DFT results

Compound, Symmetry, System, lab value, Theory, Remark, Result
dolomite-type BaTi(BO₃)₂, -, -, -, r²SCAN, -, electronic part of the relative permittivity at the r²SCAN level 3.82
tetragonal intermetallic ZrIn₃, I4/mmm, -, -, r²SCAN, -, magnetic moment per atom 0.0 μB per atom
monoclinic CoV₂S₄ (cobalt vanadium sulfide), C2/m, -, -, r²SCAN, -, G 56 GPa; elastic modulus (E) 136 GPa
hexagonal intermetallic Mg₃Pd, P6₃/mmc, -, -, r²SCAN, -, theoretical bandgap energy 0.0 eV
monoclinic ScB₃O₆, C2, -, -, HSE, -, magnetic moment per atom 0.0 μB per atom
cubic Mg₆NiO₈ (magnesium nickel oxide), Fm3̄m, -, -, r2SCAN+U, -, magnetic moment per atom 0.0 μB per atom
rhombohedral Li₂ZrTeO₆(112̄6) surface, R3, -, -, r²SCAN, -, γ_surf 1.4 J/m2
MgZn2-type ScTc₂, -, -, -, r²SCAN, -, density 7.95 g/cc; energy above the lowest-energy combination of other phases -109 meV atom⁻¹; atomisation energy per atom 5.83 eV atom⁻¹; N(EF) 1.04 per eV per atom
tetragonal AgInTe₂ (silver indium telluride), I4̄2d, -, "thermal conductivity = 0.8 W/(m K) (chalcopyrite, polycrystal, total thermal conductivity)", Boltzmann equation in r2SCAN+rVV10, -, "coherence fraction κC/(κP + κC) at 300 K from r2SCAN BTE calculations 5.81 %; κph anisotropy ratio (max/min, 300 K, r2SCAN-BTE) 1.09; lattice thermal conductivity along the least conductive direction at 300 K (BTE, r2SCAN) 1.54 W/(m K); mean relative phonon linewidth at 300 K (BTE, r2SCAN) 4.98 %; average lattice thermal conductivity at 300 K from the Boltzmann transport equation with r2SCAN 1.58 W/(m K)"
orthorhombic intermetallic Y₃Au₄Zn₂, Amm2, -, -, r²SCAN, -, K0 99 GPa
monoclinic SrSe₃ (strontium selenide), Pc, -, -, r2SCAN+rVV10, -, K0 34 GPa
tetragonal NaLaSe₄ (sodium lanthanum selenide), P4/nbm, (1 1 1) surface plane, -, r2SCAN+rVV10, -, γ_surf 0.6 J/m2
rhombohedral ordered ZnSe₀.₈S₀.₂, R3m, -, -, G0W0@r2SCAN (with r2SCAN's spin-orbit coupling added), -, "theoretical ΔEg (direct minus fundamental, SOC-corrected G0W0) 0.00 eV"
monoclinic Sr₂NbN₃ (strontium niobium nitride), C2/c, -, -, DD-r2SCANH with spin-orbit coupling, -, offset of the lowest direct gap above the band gap computed with DD-r²SCANH 0.10 eV
orthorhombic Dy₃BiO₄Cl₄, Amm2, -, -, r2SCAN+rVV10, 4f moments left out, magnetic moment per atom 0.0 μB per atom
thortveitite-type In2Ge2O7, C2/m, -, -, r2SCAN+rVV10, -, density 5.71 g/cc; energy above the lowest-energy combination of other phases 33 meV atom⁻¹; atomisation energy per atom 4.92 eV atom⁻¹
beta-GeS2, P21/c, -, "formation enthalpy = -125 kJ/mol (at 298 K, by fluorine bomb calorimetry)", r2SCAN+rVV10, -, enthalpy of formation -0.4 eV atom⁻¹
YPd5Al2, I4/mmm, (100) surface, -, r2SCAN+rVV10, -, E_vac − EF 4.4 eV
orthorhombic WMn₃B₄ (tungsten manganese boride), Pmm2, -, -, r²SCAN, -, density 9.05 g/cc; energy above the lowest-energy combination of other phases 12 meV atom⁻¹; atomisation energy per atom 5.74 eV atom⁻¹; N(EF) 0.29 per eV per atom
orthorhombic Ba₅In₆O₁₄ (barium indium oxide), Cmc2₁, "temperature: 300, mass of: In, mass: 69.7", -, "Boltzmann equation in r2SCAN, with In's mass set to 69.7", -, r²SCAN BTE mode-averaged phonon linewidth normalized by frequency at 300 K with mass substitution on one element 8.55 %
312 MAX phase Ti₃GeC₂, -, -, bulk modulus = 169 GPa (sound velocities), r²SCAN, -, K0 188 GPa
Tb3OsCl3, P21/m, -, -, r2SCAN+rVV10, -, cell volume per atom 27 Å³/atom
monoclinic Zr₂Ti₃Si₄ (zirconium titanium silicide), P2₁/c, -, -, r²SCAN, -, enthalpy of formation -1.0 eV atom⁻¹
cubic RbMnF₃, -, -, -, HSE, -, theoretical bandgap energy 5.5 eV
monoclinic Nb₂V₃Si₄ (niobium vanadium silicide), P2₁/c, -, -, r²SCAN, -, theoretical bandgap energy 0.0 eV
orthorhombic CuHgSeI, Pna2₁, -, -, DD-r2SCANH with spin-orbit coupling, -, offset of the lowest direct gap above the band gap computed with DD-r²SCANH 0.00 eV
La2InTe, Cmcm, -, -, r2SCAN+rVV10, -, orientationally averaged coefficient of linear thermal expansion αL at 300 K from fully quasiharmonic r²SCAN calculations 11.4 ppm/°C; degree of cancellation of the positive thermal expansivity contribution by negative-γ phonon modes at T = 300 K (r2SCAN meta-GGA) 0.00 %
orthorhombic CsPO₂F₂, Pnma, -, -, r²SCAN, -, magnetic moment per atom 0.0 μB per atom
monoclinic LaLu₃S₆ (lanthanum lutetium sulfide), P2₁/m, (3 0 1̄) surface plane, -, r²SCAN, -, γ_surf 0.6 J/m2
tetragonal AgCuCdSiTe₄, I4̄, -, -, r²SCAN, -, r2SCAN λep at a hole doping of 0.05 h⁺/atom 0.228; logarithmic average frequency of the Eliashberg function α²F(ω) from r2SCAN with 0.05 doped holes per atom 8.6 meV; anisotropic Tc at a doping of 0.05 holes per atom (r2SCAN) 0.0 K; r2SCAN superconducting transition temperature at a doping of 0.05 holes per atom 0.0 K
C15b HfNi₅, -, -, -, "Meep, on r2SCAN+rVV10", -, wire-grid polarizer extinction ratio at 365 nm 28.2 dB; transmission of the wire grid at 365 nm 66 %
orthorhombic BaAl₂Se₂S₂, Cccm, -, -, r2SCAN+rVV10, -, cell volume per atom 27 Å³/atom